Simulation summary

When Ga4C (R-3m) is calculated with LDA, the volume is 14.7 Å^3/atom.
When SnTe (Fm-3m) is measured, the volume is 31.45 Å³/atom (diffraction). When rock-salt SnTe (Fm-3m) is calculated with PBEsol, the volume is 31.1 Å^3/atom.
We ran GFN1-xTB (tight binding) on Ga3P2As (P3m1, No. 156) ((0001) plane strained biaxially by +1.6%) and found that its volume is 23.5 Å^3/atom.
We ran PBE on MnPBr (Pca2_1, No. 29) (nonmagnetic calculation) and found that its volume is 16.8 Å^3/atom.
When Ga2InAs2Sb (Cm, No. 8) is calculated with PET-OMat-S (machine-learned potential), the volume is 27.7 Å^3/atom.
When ordered Ba0.5Sr0.5TiO3 (P4/mmm, No. 123) (P4/mmm ordered phase, 67% dissimilar pairs) is calculated with PET-OMat-S (machine-learned potential) (remark: doubtful: the cells may differ in a second way, such as a distortion that only some of them made, so their differences needn't come from the stated change), the volume is 12.7 Å^3/atom.
When Sc2Au2O3Se3 (C2, No. 5) (-0.5% [100] uniaxial strain) is calculated with PET-OMAD-S+D3(BJ) (machine-learned potential), the volume is 16.7 Å^3/atom.
When Cd2ZnSeTe2 (P3m1, No. 156) ((0001) plane strained biaxially by +1.5%) is calculated with PBEsol, the volume is 30.6 Å^3/atom.
We ran PET-OMAD-S (machine-learned potential) on NiAuAg6In4 (Cm) (-1% biaxial strain in the (010) plane) and found that its volume is 17.5 Å^3/atom.
In the lab, SrTiO3 (Pm-3m) shows a volume of 11.91 Å³/atom (diffraction). We ran PBE+U on cubic perovskite SrTiO3 and found that its volume is 12.4 Å^3/atom.
When CdSiSb2 (P3m1) is calculated with LDA, the volume is 29.6 Å^3/atom.
When MnAuAl4 (I422, No. 97) (+1.5% [001] uniaxial strain) is calculated with MACE-MPA-0 (machine-learned potential), the volume is 16.3 Å^3/atom.
In experiments on unstrained Cu2O (Pn-3m), the volume is 12.96 Å³/atom (diffraction). When cuprite (Cu2O) (-1.5% [001] uniaxial strain) is calculated with LDA+U, the volume is 12.3 Å^3/atom.
When HfTa2CN2 (P3m1) is calculated with PET-OMAD-S (machine-learned potential), the volume is 11.0 Å^3/atom.
In experiments on K2SeBr6 (Fm-3m), the volume is 30.91 Å³/atom (diffraction). We ran PET-MAD-S 1.6 (machine-learned potential) on K2SeBr6 (Fm-3m) and found that its volume is 32.1 Å^3/atom.
When Ca5V2BiO10 (P1, No. 1) is calculated with PBE+U, the volume is 13.8 Å^3/atom.
We ran r2SCAN on TiGeSiO6 (P2, No. 3) (-2.4% [001] uniaxial strain) and found that its volume is 16.5 Å^3/atom.
We ran PBE on ordered Mg0.5Zn0.5Se (Cm, No. 8) (+2.4% [001] uniaxial strain) and found that its volume is 26.0 Å^3/atom.
We ran PBEsol on NbZr3Si4 (Pmmm) and found that its volume is 17.1 Å^3/atom.
When InAlCdO4 (R3m) is calculated with SevenNet-l3i5 (machine-learned potential), the volume is 12.7 Å^3/atom.
We ran PBE on Cd5HgTe6 (C2/m, No. 12) (under an applied pressure of 4 GPa) and found that its volume is 27.1 Å^3/atom.
We ran SevenNet-l3i5 (machine-learned potential) on In4PAs2Sb (R3m) and found that its volume is 30.5 Å^3/atom.
We ran PBE on PbTiO2S (P4mm, No. 99) and found that its volume is 17.2 Å^3/atom.
When In2GaSb3 (P3m1) (+1% biaxial strain in the (0001) plane) is calculated with MACE-MPA-0 (machine-learned potential), the volume is 34.5 Å^3/atom.
We ran PBEsol on SrPbSn2O6 (P4/mmm, No. 123) and found that its volume is 13.5 Å^3/atom.
When ordered Ga0.75Al0.25P0.75As0.25 (Cm, No. 8) ((001) plane strained biaxially by +1%) is calculated with PBE, the volume is 21.8 Å^3/atom.
We ran PBEsol on ScZnTlC2 (P-4m2, No. 115) and found that its volume is 16.1 Å^3/atom.
Experiment gives unstrained FeB2 (P6/mmm) a volume of 8.12 Å³/atom (diffraction). We ran PBEsol on FeB2 (P6/mmm) (+2.4% uniaxial strain along [0001]) and found that its volume is 7.1 Å^3/atom.
We ran LDA on ordered W0.5Mo0.5O3 (P4/mmm, No. 123) (under an applied pressure of 2.5 GPa) and found that its volume is 13.4 Å^3/atom.
We ran PBEsol on SmGd (P6_3/mmc, No. 194) and found that its volume is 32.5 Å^3/atom.
When FeNi2 (Cmmm, No. 65) ((100) plane strained biaxially by +1.5%) is calculated with EAM (force field), the volume is 10.5 Å^3/atom.
When Ag2Y (Fd-3m, No. 227) is calculated with PBE, the volume is 21.8 Å^3/atom.